Simulation summary

AcLuSe3 (Cmcm)
functional: HSE06
theoretical lowest direct band-gap energy E_dir: 1.913 eV

MgZnS2 (P3m1), +3% uniaxial strain along [1-100]
functional: HSE06
theoretical lowest direct band-gap energy E_dir: 3.516 eV

MgZn2S3 (P31m)
functional: evGW@r2SCAN
theoretical lowest direct band-gap energy E_dir: 4.529 eV

Nowotny–Juza lithium zinc phosphide
functional: DD-r2SCANH
theoretical lowest direct band-gap energy E_dir: 2.737 eV

PbTi2O5 (Pmmn), on the lattice of CaTi2O5
functional: GW (G0W0@HSE06)
theoretical lowest direct band-gap energy E_dir: 4.496 eV

RbKS5 (Cm)
functional: r2SCAN
theoretical lowest direct band-gap energy E_dir: 1.811 eV

ScBiSb2Se2Te4 (Pm), +1.5% biaxial strain in the (010) plane
functional: vdW-DF-C09
theoretical lowest direct band-gap energy E_dir: 0.721 eV

ordered Si0.5Ge0.5 (P4_322)
functional: LDA
theoretical lowest direct band-gap energy E_dir: 0.352 eV

Mg3Cd2HgSe6 (P3m1), on the lattice of Mg3Cd2HgS6
functional: PBEsol
theoretical lowest direct band-gap energy E_dir: 0.871 eV

TiHf2S4Se2 (P-3m1)
functional: rVV10+SOC
remark: doubtful: the gap is so narrow that the bands may be crossed or inverted
theoretical lowest direct band-gap energy E_dir: 0.024 eV

NaScPb2O6 (R3), +1% biaxial strain in the (10-10) plane
functional: HSE12s
theoretical lowest direct band-gap energy E_dir: 2.011 eV

ordered In0.25Al0.75N (P3m1), on the lattice of GaAl3N4
functional: GW (G0W0@LDA)
theoretical lowest direct band-gap energy E_dir: 3.040 eV

K2CdGeTe4 (I-4)
functional: HSE06
theoretical lowest direct band-gap energy E_dir: 2.049 eV
harmonic mean of the directional hole effective masses: 0.583 m_e

strontium thioaluminate (I422), +1.6% biaxial strain in the (110) plane, other dimensions held
functional: r2SCAN+D3(BJ)
theoretical lowest direct band-gap energy E_dir: 4.396 eV

InAl2P2Bi (I-4m2)
functional: r2SCAN
theoretical lowest direct band-gap energy E_dir: 0.815 eV

trilithium phosphate (P-43m)
functional: DD-r2SCANH
theoretical lowest direct band-gap energy E_dir: 10.86 eV
measured: Li3PO4 (Pnma): optical gap 8.37 eV (single crystal, 78 K, optical absorption edge at K = 100 cm-1)

potassium hexaiodotellurate (Fm-3m)
functional: r2SCAN50
theoretical lowest direct band-gap energy E_dir: 4.051 eV

scheelite-type lutetium orthovanadate (I4_1/a), +0.5% biaxial strain in the (110) plane
functional: HSE06
theoretical lowest direct band-gap energy E_dir: 4.149 eV
measured: unstrained LuVO4 (I41/amd): band gap 3.8 eV (single crystal)

NaCaSeCl (R3m)
functional: MS2
theoretical lowest direct band-gap energy E_dir: 3.316 eV

LaAuO2 (R-3m), +1% biaxial strain in the (0001) plane
functional: HSE06
theoretical lowest direct band-gap energy E_dir: 3.773 eV
E(ε) − E(0): 1.972 meV per atom
mean biaxial stress (tension positive): 1.616 GPa

ordered LaTa0.5Nb0.5Se4 (C2)
functional: HSE06
theoretical lowest direct band-gap energy E_dir: 0.834 eV
harmonic mean of the directional hole effective masses: 0.306 m_e

NaZnCl3 (Cmc2_1)
functional: rVV10
theoretical lowest direct band-gap energy E_dir: 3.726 eV

Li3CuCl4 (R3m)
functional: r2SCAN50+SOC
theoretical lowest direct band-gap energy E_dir: 7.131 eV

Ag2S3Mo3O16 (C2)
functional: PBEsol
theoretical lowest direct band-gap energy E_dir: 2.074 eV